When MoSiC2 (P63mc, hexagonal) is calculated with rev-vdW-DF2, the density of states N(E) averaged over approximately E_F ± 0.2 eV is 0.348 states/eV per atom.
When GeC3Si12 (Pm, monoclinic) is calculated with GGA-PBEsol, the computed energy band gap is 0.00 eV.
When a neutral B interstitial in ZrSiTe (P4/nmm) (24-atom cell, from the pure elements) is calculated with AM05 (remark: doubtful: it includes the strain energy of another functional's geometry), the formation energy E_f is 2.04 eV.
We ran r²SCAN on the (001) face of Ta2TiN3 (I4/mmm, tetragonal) (13.0 Å film) (remark: doubtful: it includes the strain energy of another functional's geometry) and found that its E_surf is 1.01 J/m2.
When a sheet of In3GaSe3S (Cm) (1 layer) is calculated with r²SCAN+D4 (remark: doubtful: it includes the strain energy of another functional's geometry), the formation energy from the elements is -0.63 eV atom⁻¹.
When a sheet of ZrTeSe is calculated with GGA-PBEsol, the E_mix (reference: ZrSe2 and ZrTe2 sheets of the same type) is 5.014 meV/atom.
Experimentally, Co (cubic close-packed (fcc), nanocrystalline, Fm-3m) has an ordered moment of 1.8 μB (film, 21.6 nm, for Co, 300 K, SQUID magnetometry). When β-cobalt is calculated with GGA-PBE, the density of states N(E) averaged over approximately E_F ± 0.4 eV is 1.089 states/eV per atom, the spin polarization P close to the Fermi level is -73.10 % and the maximum local spin moment is 1.733 μB.
When Ga5BiAl2O12 (R3) is calculated with GGA-PBEsol, the D_calc is 6.611 g/cm³, the mean nearest-neighbour (NN) spacing is 1.934 Å, the cell length a is 5.071 Å, the c lattice constant is 27.20 Å, the mean interatomic distance between bismuth and its 6 nearest neighbouring atoms is 2.333 Å and the mean interatomic distance between gallium and its 6 nearest neighbouring atoms is 2.022 Å.
We ran WC on the P_{N} defect (site 2 of 6) in ordered Ga0.5Al0.5N (Cm, monoclinic) (1 in 12) (remark: doubtful: it includes the strain energy of another functional's geometry) and found that its substitutional energy is 2.95 eV.
When GaSr3N3 (P63/m, hexagonal) is calculated with GGA-PBE, the formation energy from the elements is -0.62 eV atom⁻¹.
We ran r²SCAN on KNaLa2Sn4O12 (Pmm2) (remark: doubtful: it includes the strain energy of another functional's geometry) and found that its formation energy from the elements is -2.41 eV atom⁻¹.
When the (11-20) surface of Cd2AsBr (P3m1) (8.3 Å film) is calculated with GGA-PBEsol, the conduction band minimum below the vacuum level is 4.55 eV.
We ran GGA-PBEsol on the (11-20) face of ordered Si0.5Ge0.25Sn0.25 (P3m1, trigonal) (10.3 Å film, hydrogen-capped) and found that its conduction band minimum below the vacuum level is 3.55 eV.
When the (001) face of orthorhombic cobalt ditelluride (Pnnm, orthorhombic) (5.9 Å film) is calculated with GGA-PBE (remark: doubtful), the density of states N(E) averaged over approximately E_F ± 0.2 eV is 0.606 states/eV per atom and the spin polarization P close to the Fermi level is -34.22 %.
When Ni2Pd3PtSi3 (Amm2, orthorhombic) is calculated with GGA-PBEsol, the cell length a is 3.521 Å, the unit-cell edge length b is 10.58 Å, the c lattice constant is 6.273 Å, the D_calc is 10.18 g/cm³, the mean nearest-neighbour (NN) spacing is 2.358 Å and the smallest interatomic separation is 2.302 Å.
When NiPt3Fe2 (P2/m, monoclinic) is calculated with WC, the computed energy band gap is 0.00 eV.
When the (001) face of MoW2 (Fmmm, orthorhombic) (20.0 Å film) is calculated with PET-OMAD-S (machine-learned potential), the E_surf is 3.46 J/m2.
We ran HSE on MnNa3CAsO7 (P21/m, monoclinic) and found that its magnetic moment is 0.38 μ_B/atom.
When Re3Te2Se2Br (P-1, triclinic) is calculated with PET-OMat-S+D3(BJ) (machine-learned potential), the formation energy from the elements is -0.31 eV atom⁻¹.
We ran GGA-PBEsol on a neutral Mo vacancy in MoAl5 (P6322) (48-atom cell, Mo-rich) (remark: doubtful) and found that its formation energy E_f is 3.10 eV.
We ran GGA-PBEsol on InGaAlSb3 (Imm2) and found that its volume per atom is 30.8 Å3/atom.
When the V_{Zn}⁰ defect (12-fold site) in Zn8Cu5 (I-43m, cubic) (26-atom cell, Zn-rich) is calculated with GGA-PBE (remark: doubtful), the formation energy E_f is 0.63 eV.
When AlInO3 (C2/m, monoclinic) is calculated with GGA-PBE, the formation energy from the elements is -2.25 eV atom⁻¹.
When the Li_{i}⁰ defect in alpha-boron (R-3m, rhombohedral) (48-atom cell, from the pure elements) is calculated with GGA-PBEsol, the formation energy E_f is 0.56 eV.